## CsPbBr₂Cl (P4/mmm, no. 123), -2% isotropic strain within the (110) plane
LDA results
lowest zone-centre optic mode frequency (negative when imaginary): -64.14 cm^-1

## GaAl₂N₃ (gallium aluminum nitride) (P3̄m1, no. 164), +1.2% isotropic strain within the (101̄0) plane
PBEsol results
lowest zone-centre optic mode frequency (negative when imaginary): 150.8 cm^-1
⟨ε∞⟩: 6.013
polarization-averaged long-wavelength refractive index: 2.452
expt.: GaAl2N3 (alloy, P63mc): refractive index 2.174 (film, in the basal plane, prism coupling at 632.8 nm)

## Al-Pb compound Al₂Pb (I4/mmm, no. 139)
PET-OMAD-S (machine-learned potential) results
remark: doubtful: it relaxed to a cell whose proportions differ from the given one's by over 8%
lowest zone-centre optic mode frequency (negative when imaginary): 50.60 cm^-1

## In₃GaS₄ (indium gallium sulfide) (I4̄2m, no. 121)
PBE results
lowest zone-centre optic mode frequency (negative when imaginary): -37.79 cm^-1

## alpha-NaFeO2-type potassium bismuth sulfide
revPBE results
lowest zone-centre optic mode frequency (negative when imaginary): 67.99 cm^-1

## 4H-germanium, -2% isotropic strain within the (0001) plane
PET-OMAD-S (machine-learned potential) results
lowest zone-centre optic mode frequency (negative when imaginary): 46.26 cm^-1

## Mg₃SSe₂ (P3m1, no. 156), -1.5% uniaxial deformation along [112̄0], cell otherwise fixed
PBE results
lowest zone-centre optic mode frequency (negative when imaginary): 47.71 cm^-1
⟨ε∞⟩: 4.451

## YIn₂GaO₆ (yttrium indium gallium oxide) (R3, no. 146)
MACE-MPA-0+D3(BJ) (machine-learned potential) results
lowest zone-centre optic mode frequency (negative when imaginary): 132.6 cm^-1

## KScF4 (I-4m2)
PBE results
lowest zone-centre optic mode frequency (negative when imaginary): -126.7 cm^-1
⟨ε∞⟩: 2.050

## Pb₅C₄Ge (R3m, no. 160)
PET-MAD-S 1.6 (machine-learned potential) results
lowest zone-centre optic mode frequency (negative when imaginary): 23.57 cm^-1

## Al₂PAs (C2, no. 5)
PET-MAD-S 1.6 (machine-learned potential) results
lowest zone-centre optic mode frequency (negative when imaginary): 102.4 cm^-1

## Al₂NP (P3m1, no. 156)
MACE-MPA-0 (machine-learned potential) results
lowest zone-centre optic mode frequency (negative when imaginary): 161.7 cm^-1

## GaB₃P₂Sb₂ (R3m, no. 160)
SevenNet-l3i5 (machine-learned potential) results
lowest zone-centre optic mode frequency (negative when imaginary): 68.73 cm^-1

## MgTiN2 (P63/mmc)
SevenNet-l3i5 (machine-learned potential) results
lowest zone-centre optic mode frequency (negative when imaginary): -46.47 cm^-1

## Cd₄AlVO₈ (cadmium aluminum vanadium oxide) (P2/m, no. 10)
SevenNet-l3i5 (machine-learned potential) results
lowest zone-centre optic mode frequency (negative when imaginary): -195.3 cm^-1

## Ag-Cu-Ni-Sn compound AgCu₃Ni₂Sn₂ (R3m, no. 160)
MACE-MPA-0 (machine-learned potential) results
lowest zone-centre optic mode frequency (negative when imaginary): 32.83 cm^-1

## Fe-Pt compound FePt₂ (I4/mmm, no. 139)
PBE results
lowest zone-centre optic mode frequency (negative when imaginary): 83.89 cm^-1

## Co-Ni-Al compound CoNiAl₂ (P3m1, no. 156)
MACE-MPA-0 (machine-learned potential) results
lowest zone-centre optic mode frequency (negative when imaginary): 38.83 cm^-1

## rock-salt cadmium sulfide (Fm3̄m, no. 225), +4.5% isotropic strain within the (001) plane
WC results
lowest zone-centre optic mode frequency (negative when imaginary): -29.69 cm^-1

## thorium monosilicide (P6₃/mmc, no. 194), +3% axial strain in the [0001] direction
r2SCAN results
lowest zone-centre optic mode frequency (negative when imaginary): -49.22 cm^-1

## Sc2GaN3 (P-3m1)
PBE results
lowest zone-centre optic mode frequency (negative when imaginary): 108.7 cm^-1
⟨ε∞⟩: 9.708

## Zn2NBr, sheet, +2% biaxial strain in its plane
LDA results
lowest zone-centre optic mode frequency (negative when imaginary): 75.50 cm^-1

## half-Heusler zirconium nickel tin (F4̄3m, no. 216), -1% isotropic strain within the (001) plane
PBEsol results
lowest zone-centre optic mode frequency (negative when imaginary): 195.7 cm^-1

## Ag₂AlGaSe₄ (silver aluminum gallium selenide) (I4̄, no. 82)
PBE results
lowest zone-centre optic mode frequency (negative when imaginary): 27.56 cm^-1